Simulation summary

Within rev-vdW-DF2, TaTiW3 (I4mm) is found to have a density of states within about 0.2 eV of the Fermi level of 0.903 states/eV per atom.
CaAgAl4 (F-43m) was studied in mBEEF (remark: doubtful), where its density of states within about 0.2 eV of the Fermi level equals 0.658 states/eV per atom.
bcc tantalum metal ((111)-plane biaxial strain: -1.5%) was studied in r2SCAN+SOC, where its density of states within about 0.2 eV of the Fermi level equals 1.314 states/eV per atom, its mean Fermi velocity equals 5.916 10⁵ m/s, its Drude plasma energy (mean over directions) equals 8.826 eV, its Drude plasma energy (in the basal plane) equals 8.821 eV, its Drude plasma energy (along c) equals 8.837 eV and its resistivity times mean free path, ρλ (mean over directions) equals 4.280 10⁻¹⁶ Ω m². In experiments on unstrained Ta (Im-3m), the plasma energy is 7.2 eV (295 K, Drude fit) and the plasma energy is 6.2 eV.
Mn2CoGa (F-43m) ((111)-plane biaxial strain: +2.4%) was studied in MS-PBEl, where its density of states within about 0.2 eV of the Fermi level equals 0.286 states/eV per atom, its mean Fermi velocity equals 5.955 10⁵ m/s, its spin polarisation near the Fermi level equals 73.57 %, its largest spin moment on one atom equals 3.605 μB, its energy relative to the unstrained cell equals 14.05 meV/atom and its mean in-plane stress, positive in tension equals 7.664 GPa.
Within GGA-PBEsol, Ti2TaAu (Ama2) (remark: doubtful: the average over energy may be far from the value at the Fermi level itself, and can even change the other way) is found to have a density of states within about 0.2 eV of the Fermi level of 0.684 states/eV per atom.
CdNbPt2 (P4/mmm) was studied in r²SCAN, where its density of states within about 0.2 eV of the Fermi level equals 0.384 states/eV per atom and its mean Fermi velocity equals 6.500 10⁵ m/s.
AgMgBi (F-43m) (at p = 3 GPa) was studied in TASK, where its density of states within about 0.2 eV of the Fermi level equals 0.090 states/eV per atom.
manganese aluminum (Pm-3m) ((110)-plane biaxial strain: +0.8%) was studied in r2SCAN+SOC, where its density of states within about 0.2 eV of the Fermi level equals 0.521 states/eV per atom, its largest spin moment on one atom equals 3.387 μB and its largest orbital moment on one atom, in size equals 0.011 μB. When unstrained MnAl (τ, P4/mmm) is measured, the ordered moment is 1.94 μB (for Mn).
Ti4Zn (I4/mmm) (+2.4% biaxial strain in the (100) plane, other dimensions held) was studied in vdW-DF3-opt2, where its density of states within about 0.2 eV of the Fermi level equals 1.385 states/eV per atom.
Within AM05, alpha-Sr2VO4 ((100)-plane biaxial strain: +2.4%) is found to have a density of states within about 0.2 eV of the Fermi level of 0.324 states/eV per atom, a spin polarisation near the Fermi level of 82.88 % and a largest spin moment on one atom of 0.760 μB.
Within r²SCAN, CaAu2In (Fm-3m) is found to have a density of states within about 0.2 eV of the Fermi level of 0.364 states/eV per atom, a mean Fermi velocity of 10.17 10⁵ m/s, a Drude plasma energy (mean over directions) of 6.899 eV and a resistivity times mean free path, ρλ (mean over directions) of 11.00 10⁻¹⁶ Ω m².
W2IrNi (P4/mmm) was studied in r²SCAN, where its density of states within about 0.2 eV of the Fermi level equals 0.802 states/eV per atom, its mean Fermi velocity equals 4.098 10⁵ m/s, its shear modulus (Hill average) equals 145.5 GPa, its Young's modulus (Hill average) equals 378.1 GPa, its elastic constant C11 equals 606.6 GPa and its elastic constant C12 equals 115.7 GPa.
Within HSE, CuNiSb (F-43m) is found to have a density of states within about 0.2 eV of the Fermi level of 0.376 states/eV per atom and a mean Fermi velocity of 10.73 10⁵ m/s.
Within r²SCAN, half-Heusler MgPtSb ((110)-plane biaxial strain: +0.5%) is found to have a density of states within about 0.2 eV of the Fermi level of 0.393 states/eV per atom, a mean Fermi velocity of 8.417 10⁵ m/s, an energy relative to the unstrained cell of 0.506 meV/atom and a mean in-plane stress, positive in tension of 0.760 GPa.
orthorhombic palladium monosilicide (-3% biaxial strain parallel to (001), zero out-of-plane strain) was studied in r2SCAN+SOC, where its density of states within about 0.2 eV of the Fermi level equals 0.256 states/eV per atom, its energy relative to the unstrained cell equals 32.15 meV/atom and its mean in-plane stress, positive in tension equals -12.56 GPa.
Y3PdAl5 (P-62m) was studied in rSCAN, where its density of states within about 0.2 eV of the Fermi level equals 0.290 states/eV per atom.
EuGe2-type barium disilicide ((0001)-plane biaxial strain: -1.5%) was studied in GGA-PBEsol, where its density of states within about 0.2 eV of the Fermi level equals 0.346 states/eV per atom, its mean Fermi velocity equals 5.960 10⁵ m/s, its Drude plasma energy (mean over directions) equals 4.001 eV, its Drude plasma energy (in the basal plane) equals 4.245 eV, its Drude plasma energy (along c) equals 3.463 eV and its resistivity times mean free path, ρλ (mean over directions) equals 21.33 10⁻¹⁶ Ω m².
Pd3In (Pm-3m) was studied in GGA-PBEsol, where its density of states within about 0.2 eV of the Fermi level equals 0.826 states/eV per atom, its Drude plasma energy (mean over directions) equals 5.265 eV and its resistivity times mean free path, ρλ (mean over directions) equals 9.683 10⁻¹⁶ Ω m².
IrSn2 (P42/mnm) was studied in r²SCAN, where its density of states within about 0.2 eV of the Fermi level equals 0.265 states/eV per atom and its energy relative to the Fm-3m structure equals 81.53 meV/atom.
Within WC, ordered Zr0.25Ti0.75Ag (P4mm) is found to have a density of states within about 0.2 eV of the Fermi level of 0.608 states/eV per atom.
Nb2WB6 (R-3m) was studied in HISS, where its density of states within about 0.2 eV of the Fermi level equals 0.312 states/eV per atom.
Within mBEEF, rhombohedral lanthanum orthoferrite (R-3c) (at p = 5 GPa) is found to have a density of states within about 0.2 eV of the Fermi level of 0.266 states/eV per atom, a spin polarisation near the Fermi level of -21.67 % and a largest spin moment on one atom of 4.017 μB. Experiment gives LaFeO3 (Pnma) at ambient pressure an ordered moment of 3.77 μB (powder, for Fe, time-of-flight neutron diffraction).
Within GGA-PBEsol, TaRuO4 (Cmmm) is found to have a density of states within about 0.2 eV of the Fermi level of 0.666 states/eV per atom, a spin polarisation near the Fermi level of -14.43 % and a largest spin moment on one atom of 0.140 μB.
Within BEEF-vdW, AuGeTe4 (C2/m) is found to have a density of states within about 0.2 eV of the Fermi level of 0.536 states/eV per atom.